First-principles data

Formula; Space group; Theory; Remark; Result; expt.
copper aluminum selenide; P42/m; DFT-PBEsol; -; volume 24.7 Å³ per atom; CuAlSe2 (I-42d): volume 21.54 Å³/atom (diffraction)
Al3PAsSb; C2221; DFT-PBEsol; doubtful; electron effective mass 0.30 electron masses; -